Simulation summary

lawrencite (FeCl2) [R-3m] was studied in MS2 (remark: in its own antiferromagnetic order), where its net magnetic moment μ equals 0.0 μB per atom. Experimentally, it has a saturation moment per atom of 1.467 μB (single crystal, in a saturating field, 4.2 K, saturation magnetisation above the metamagnetic transition).
tetragonal CsO2 was studied in PET-OMat (a learned potential that was trained on PBE), at its own relaxed structure and not DFT's, where its formation energy equals -0.9 eV per atom. Experiment gives CsO2 (I4/mmm) a formation enthalpy of -295 kJ/mol (CaC2 type).
Within B3LYP, trigonal BiTeI [P3m1] (using the r2SCAN-rVV10 relaxed structure) (remark: it relaxed far from the starting structure) is found to have a computed minimum vertical gap between the valence and conduction bands of 2.09 eV. Experiment gives BiTeI (P-3m1) a band gap of 0.38 eV.
Within r2SCAN-L, D022 VAl3 is found to have a spin magnetic moment of V of 0.00 μB.
Within r2SCAN0, cubic NaBrO3 [P213] is found to have a computed electronic band gap of 7.7 eV. Experimentally, it has an optical gap of 4.85 eV (single crystal, fundamental absorption, indirect transitions, optical absorption).
B2 GdRh was studied in vdW-DF2, where its longitudinal sound speed c_l equals 3.57 km s⁻¹, its transverse sound velocity equals 1.60 km s⁻¹ and its Debye temperature θ_D equals 190 K. Experiment gives it a Debye temperature of 198 K (CsCl type, polycrystal, calorimetric, heat pulse calorimetry).
YAB (YAl3(BO3)4) was studied in BEEF-vdW, where its longitudinal sound speed c_l equals 9.04 km s⁻¹, its transverse sound velocity equals 4.82 km s⁻¹ and its Debye temperature θ_D equals 755 K. In experiments on it, the Debye temperature is 820 K (calorimetric, approximate, from specific heat at 1.5-25 K).
cubic GaAs was studied in BEEF-vdW, where its elastic stiffness c33 equals 93.1 GPa, its elastic stiffness c44 equals 49.3 GPa and its elastic stiffness c66 equals 49.3 GPa. Experimentally, it has a C44 of 59.44 GPa (β-ZnS type, single crystal, 298 K).